{"compound": "SnC8Si", "space_group": "#1", "system": "P1 configuration, 60% heteroatomic pairs", "method": "PBEsol", "E_f [eV per atom]": 0.77}
{"compound": "hcp Al", "space_group": "#194", "measured": "Al (Fm-3m): volume 16.60 Å³/atom (diffraction)", "method": "PBE+D3(BJ)", "volume per atom [Å3/atom]": 15.9}
{"compound": "AgCrS2", "space_group": "#160", "measured": "a = 3.499, c = 20.549 Å (trigonal layered R3m, ceramic, 300 K, powder XRD)", "method": "PBEsol", "lattice parameter a [Å]": 3.476, "c lattice constant [Å]": 20.00, "crystallographic density D_x [g/cm³]": 5.334, "average distance from each atom to its closest neighbor [Å]": 2.374, "d_min(Cr–first shell) [Å]": 2.354, "longest Cr bond length in the first coordination shell [Å]": 2.406}
{"compound": "wurtzite InP", "space_group": "#186", "measured": "InP (F-43m): volume 25.03 Å³/atom (diffraction)", "method": "PET-MAD-S 1.6 (machine-learned potential)", "volume per atom [Å3/atom]": 25.7}
{"compound": "Y2Sc5GaN8", "space_group": "#123", "system": "under biaxial strain of -2% in the (001) plane", "method": "PBEsol", "relative change in the (001) interplanar spacing [%]": 1.238}
{"compound": "SiGe3", "space_group": "P3m1", "system": "+1.5% biaxial strain in the (0001) plane", "method": "r²SCAN", "volume per atom [Å3/atom]": 22.6}
{"compound": "TiMoN2", "space_group": "#164", "system": "P = 15 GPa", "method": "PBEsol", "min. optical phonon freq. at Γ (imag. as negative) [cm^-1]": 251.2}
{"compound": "SnC2O6", "space_group": "C222", "method": "SevenNet-l3i5 (machine-learned potential)", "remark": "without LO-TO splitting", "highest phonon wavenumber at q = 0 (without LO–TO splitting) [cm^-1]": 1113}